Computed values

With PBEsol+D3, we obtain for Sb4SeS5 (space group Cm) a formation energy from the elements of -0.38 eV per atom.
Calculations on the Cl_C defect (next to 6 Ti) in NbTi3C4 (space group R-3m, rhombohedral) (on 1 of 16 sublattice sites) with SCAN yield a N(E) within ~0.4 eV of E_F of 0.285 states/eV per atom.
Calculations on the Al_Ni defect in nickel (space group Fm-3m, cubic) (on 1 of 27 sublattice sites) with GGA-PBEsol yield a unit cell dimension a of 3.471 Å, an average distance from the impurity site to the 12 nearest atoms of 2.462 Å and a relative change in mean atomic volume of 0.649 %.
With r²SCAN, we obtain for the neutral V_C defect (next to 6 W) in TaW2C3 (space group P-6m2, hexagonal) (24-atom host supercell) a mean outward NN displacement Δr around the defect of 0.026 Å and a maximum host-atom displacement Δr_max of 0.050 Å.
Calculations on the (11-20) surface of AlH3 (space group R-3c) (11.2 Å film) with HSE06@PBE yield a computed min. direct gap of 3.183 eV. Measurements on bulk AlH3 (R-3c) find an optical gap of 3.72 eV (powder, UV-vis diffuse reflectance absorption edge).
Calculations on the (110) surface of HfTiSi4 (space group F222) (8.5 Å film) with GGA-PBE yield a N(E) within ~0.2 eV of E_F of 0.586 states/eV per atom.
Calculations on ordered ZnS0.5Te0.5 (space group P3m1, trigonal) with r²SCAN yield a highest zone-center phonon frequency of the computed cell of 300.6 cm⁻¹.
Calculations on the As_S defect (site 5 of 5) in Cd6S5Se (space group P3m1, trigonal) (x_As = 20%) with r2SCAN+D3(BJ) (remark: doubtful) yield a net μ_spin per cell of 0.306 μB and a maximum local spin moment of 0.135 μB.